As measured, GeO2 (P42/mnm) has a volume of 9.22 Å³/atom (diffraction). LDA gives GeO2 (P63/mmc) an atomic volume of 21 Å^3/atom.

PBEsol gives MnNbSi2 (P21) an average DOS within approximately ±0.2 eV of the Fermi level of 0.664 states/eV per atom, an electron spin polarization in an energy window around EF of 0.49 % and a largest single-site spin moment (m_max) of 1.078 μB.

MACE-MPA-0 (machine-learned potential) gives Co2NiPt2CuAl6 (Pmm2) an enthalpy of formation of -0.6 eV per atom.

LDA gives NbSnS4 (P2/m) an average DOS within approximately ±0.2 eV of the Fermi level of 0.442 states/eV per atom.